r²SCAN gives AuInBi intermetallic (space group P3m1) a bulk modulus K of 69 GPa.
MACE-MPA-0 (machine-learned potential) predicts that the tantalum tungsten molybdenum nitride Ta2WMo3N4 (space group P4mm) has a bulk modulus K of 312 GPa.
PET-OMat-S (machine-learned potential) gives CuGa4 intermetallic (space group P3121) a bulk modulus K of 57 GPa.
MACE-MPA-0 (machine-learned potential) gives Y2GaSnGe (space group Cm) a bulk modulus K of 67 GPa.
AM05 predicts that AgAu3Sn4Sb4 (space group P-43m) has a bulk modulus K of 73 GPa.
In the lab, Ga2SeTe2 (defect zincblende, semi-periodic 2D vacancy structures, F-43m) shows a bulk modulus of 40.5 GPa (powder, 300 K, high-pressure X-ray diffraction in diamond anvil cell). PET-OMat-S (machine-learned potential) predicts that Ga2SeTe2 (space group Cm) has a bulk modulus K of 21 GPa.
HSE gives MgHg2SSe2 (space group P1) a bulk modulus K of 52 GPa.
MACE-MPA-0 (machine-learned potential) gives TaRuCo (space group P63/mmc) a bulk modulus K of 299 GPa.